First-principles data

With PET-OMAD-S (machine-learned potential), we obtain for In2PAs (I-42d) a shear modulus (Hill average) of 28.64 GPa, a Young's modulus (Hill average) of 74.01 GPa, an elastic constant C11 of 83.73 GPa, an elastic constant C12 of 47.19 GPa, an elastic constant C13 of 47.34 GPa and an elastic constant C33 of 83.55 GPa.
With DFT-LDA, we obtain for NiAs-type platinum monobismuthide (11-20) (P63/mmc) (8.7 Å thick layer) a density of states within about 0.2 eV of the Fermi level of 0.542 states/eV per atom.
Calculations on Tl3AsSeS2 (Cm) with PET-MAD-S 1.6 (machine-learned potential) yield a bulk modulus of 18 GPa.
With DFT (PBE), we obtain for Co3Ge2 (P-6m2) a magnetic moment of 0.4 μB/atom.
With SevenNet-0 (machine-learned potential), we obtain for Cu2InAlO4 (R-3m) a volume of 12 Å³/atom.
With DFT (PBE), we obtain for neutral antisite Se on the S sublattice in Pb2SSe (Pmmm) (biaxially strained by +0.75% in the (100) plane ({110} in cubic notation), cell of 32 atoms, elemental reference states) a formation energy of -0.1 eV.
With PET-OMAD-S (machine-learned potential), we obtain for NaGeSiN3 (Cm) a bulk modulus of 164 GPa.
With r2SCAN meta-GGA, we obtain for a N dopant on a S site (next to 1 Mo and 2 Re) in MoReS2Te2 (Imm2) (N doping level: 12.5%) (remark: doubtful: the average over energy may be far from the value at the Fermi level itself, and can even change the other way) a density of states within about 0.4 eV of the Fermi level of 0.425 states/eV per atom.
With RPBE, we obtain for beta-gallia (100) (C2/m) (6.0 Å thick layer) an ionization potential of 7.0 eV.
Calculations on MgCdZnCuO4 (Pm) with DFT (PBE) yield a magnetic moment of 0.1 μB/atom.
Calculations on bcc molybdenum (001) (11.0 Å thick layer) with DFT (PBE) yield a calculated band gap of 0.0 eV. In the lab, bulk Mo (Im-3m) shows a band gap of 0 eV (a metal, no gap).
With DFT (PBEsol), we obtain for a Hf dopant on a Ti site in Ti2CN (P-3m1) (Hf doping level: 25%) a density of states within about 0.4 eV of the Fermi level of 0.349 states/eV per atom.
With PBEsol+U, we obtain for CuZn2As2O8 (P-1) a largest spin moment on one atom of 0.677 μB.
Calculations on the neutral Ru self-interstitial in Ru (ruthenium metal) (Fm-3m) (27 atoms per supercell, pure elements as reference) with PET-OMAD-S (machine-learned potential) yield a formation energy of 8.1 eV.
With DFT (PBE), we obtain for IrCo2Al (Immm) (remark: doubtful: it includes the strain energy of another functional's geometry) a formation energy of -0.3 eV/atom.
Calculations on In2AlP2As (11-20) (P3m1) (4.1 Å thick layer) with RPBE yield an ionization potential of 5.3 eV.
Calculations on PdNiSi2 (Pmn21) with DFT (PBEsol) yield a volume of 13 Å³/atom.
With r2SCAN meta-GGA, we obtain for the (110) surface of Sn (Fm-3m) (8.4 Å film) a surface energy of 0.3 J/m2. Measurements on Sn (I41/amd) find a mean surface energy of 0.685 J/m² (in Sn vapour, wire stretching).
With DFT-LDA, we obtain for the (001) surface of FeTi2S4 (C2/m) (10.0 Å film) (remark: doubtful) a work function of 5.2 eV.
With DFT (PBEsol), we obtain for Cs3SrPb2Cl9 (P-3m1) a mean electronic relative permittivity of 3.257, a long-wavelength refractive index (mean over directions) of 1.805 and a birefringence (extraordinary less ordinary index) of -0.011.
Calculations on Pb4SnSe4Te (11-20) (R3m) (4.3 Å thick layer) with WC yield an ionization potential of 4.6 eV.
Calculations on Cu3Au-type Cu3Pt (111) (10.6 Å thick layer) with DFT (PBEsol) yield a density of states within about 0.2 eV of the Fermi level of 0.405 states/eV per atom.
With PW91, we obtain for a neutral Ca-on-Zn antisite in CaZnPI (R3m) (28-atom cell, from the pure elements) (remark: doubtful: it includes the strain energy of another functional's geometry) a formation energy of -2.3 eV.
Calculations on a Ge dopant on an As site (next to 1 Al, 1 As and 2 Ga) in GaAlAs2 (P2/m) (1 out of 16) with DFT (PBEsol) yield a substitution energy of 0.9 eV.